| crystal | symmetry | system | method | result | expt. |
|---|---|---|---|---|---|
| tetragonal GdCu4Al8 intermetallic | No. 139 | - | PBE+U | lattice constant a 8.863 Å; lattice constant c 5.122 Å | a = 8.748, c = 5.146 Å (CeMn4Al8 type) |
| rhombohedral B7N4P3 | No. 160 | +0.75% biaxial strain in the (0001) plane | DFT-PBEsol | lattice constant a 2.862 Å; lattice constant c 49.26 Å; density 3.201 g/cm³; mean distance to the nearest neighbour 1.658 Å; shortest distance from P to its first shell of neighbours 1.822 Å; longest distance from P to its first shell of neighbours 1.965 Å | - |
| trigonal Si6GeC5 | No. 157 | +3% uniaxial strain along [11-20] | DFT (r2SCAN) | lattice constant a 5.576 Å; lattice constant c 5.264 Å; density 3.469 g/cm³; mean distance to the nearest neighbour 1.945 Å; shortest distance from Si to its first shell of neighbours 1.881 Å; longest distance from Si to its first shell of neighbours 2.029 Å | - |
| monoclinic nickel tin antimonide (Ni3Sn2Sb2) | No. 12 | -1.5% uniaxial strain along [001] | DFT (LDA) | lattice constant a 12.05 Å; lattice constant b 4.021 Å; lattice constant c 5.091 Å; density 9.056 g/cm³; mean distance to the nearest neighbour 2.531 Å; shortest distance from Ni to its first shell of neighbours 2.471 Å | - |
| rhombohedral cobalt nickel silicide (CoNiSi4) | No. 166 | -0.75% uniaxial strain along [0001] | DFT-PBEsol | lattice constant a 3.776 Å; lattice constant c 18.37 Å; density 5.052 g/cm³; mean distance to the nearest neighbour 2.286 Å; shortest distance from Ni to its first shell of neighbours 2.320 Å; longest distance from Ni to its first shell of neighbours 2.335 Å | - |
| trigonal ordered In0.5Al0.5P | No. 156 | +1% biaxial strain in the (11-20) plane | DFT-PBEsol | lattice constant a 4.022 Å; lattice constant c 6.652 Å; density 3.661 g/cm³; mean distance to the nearest neighbour 2.423 Å; shortest distance from Al to its first shell of neighbours 2.380 Å; longest distance from Al to its first shell of neighbours 2.435 Å | - |
| InI | Cmcm | -1.6% uniaxial strain along [010] | DFT (r2SCAN) | lattice constant a 4.902 Å; lattice constant b 12.68 Å; lattice constant c 4.826 Å; density 5.353 g/cm³; mean distance to the nearest neighbour 3.198 Å; shortest distance from I to its first shell of neighbours 3.198 Å | InI (Cmcm): a = 4.75, b = 12.76, c = 4.91 Å (diffraction, on the paper's own axes); unstrained InI (orthorhombic, Cmcm): density = 5.32 g/cm³ (298 K) |
| HfTiO4 | P-4m2 | at 12 GPa | DFT (r2SCAN) | lattice constant a 3.430 Å; lattice constant c 5.012 Å; density 8.175 g/cm³; mean distance to the nearest neighbour 1.968 Å; shortest distance from Ti to its first shell of neighbours 1.945 Å; longest distance from Ti to its first shell of neighbours 1.945 Å | HfTiO4 (Pbcn) at ambient pressure: density = 7.21 g/cm³ |
| ferroelectric LiTaO3 | No. 161 | +1.2% biaxial strain in the (0001) plane | DFT-PBEsol | lattice constant a 5.201 Å; lattice constant c 13.67 Å; density 7.336 g/cm³; mean distance to the nearest neighbour 1.951 Å; shortest distance from Li to its first shell of neighbours 2.077 Å; longest distance from Li to its first shell of neighbours 2.295 Å | unstrained LiTaO3 (R3c): a = 5.153, c = 13.767 Å (powder XRD), density = 7.5 g/cm³ (single crystal) |
| rhombohedral Li2TaSbO6 | No. 146 | +1% biaxial strain in the (0001) plane | DFT (LDA) | lattice constant a 5.134 Å; lattice constant c 13.52 Å; density 6.661 g/cm³; mean distance to the nearest neighbour 1.960 Å; shortest distance from Sb to its first shell of neighbours 1.961 Å; longest distance from Sb to its first shell of neighbours 2.001 Å | - |
| orthorhombic Ti3TaAl8 intermetallic | No. 44 | - | DFT-PBEsol | lattice constant a 3.929 Å; lattice constant b 3.942 Å; lattice constant c 24.19 Å; density 4.789 g/cm³; mean distance to the nearest neighbour 2.713 Å; shortest distance from Ta to its first shell of neighbours 2.741 Å | - |
| trigonal NbWS3Se | No. 156 | - | PBE+D3(BJ) | lattice constant a 3.257 Å; lattice constant c 12.11 Å; density 6.744 g/cm³; mean distance to the nearest neighbour 2.456 Å; shortest distance from Se to its first shell of neighbours 2.539 Å; longest distance from Se to its first shell of neighbours 2.539 Å | - |